First-principles data

crystal & space group & measured & method & atomic volume [Å3/atom] \\
\hline
RhTeBr & #12 & - & HSE06+D3 & 25.1 \\
GaZn$_{5}$Ca$_{6}$ & #65 & - & PET-OMat-S (machine-learned potential) & 25.0 \\
TaIr & Pmma & volume 15.47 Å³/atom (diffraction) & r²SCAN & 15.9 \\
TaZr$_{2}$Ge$_{6}$ & #21 & - & PET-MAD-S 1.6 (machine-learned potential) & 17.5 \\
SnGeTeS3 & P1 & - & PET-MAD-S 1.6+D3(BJ) (machine-learned potential) & 27.9 \\
Ag$_{4}$ScCa$_{2}$Ge$_{3}$ & #115 & - & GGA-PBEsol & 20.5 \\
TiTaN & P4/nmm & - & GGA-PBEsol & 12.4 \\
K$_{2}$S$_{3}$ & #36 & volume 27.08 Å³/atom (diffraction) & PET-OMAD-S (machine-learned potential) & 26.1 \\
PbAgCs$_{2}$Br$_{3}$Cl$_{3}$ & #42 & - & SevenNet-0 (machine-learned potential) & 35.3 \\
Ga2AlP3 & I-4m2 & - & DFT-LDA & 20.1 \\
BaMnRhP2 & I-4m2 & - & r²SCAN & 19.2 \\
H2 Lu1 O2 Sc1 Se2 & Pm & - & GGA-PBEsol & 14.7 \\
RuDyAsO & #129 & volume 16.20 Å³/atom (295 K, diffraction) & SOGGA & 15.7 \\
Hg4ZnSe2Te3 & R3m & - & GGA-PBEsol & 30.9 \\
VMo & P4/nmm & - & GGA-PBEsol & 14.1 \\
Au2KPSe4 & I222, #23 & - & SevenNet-l3i5 (machine-learned potential) & 29.6 \\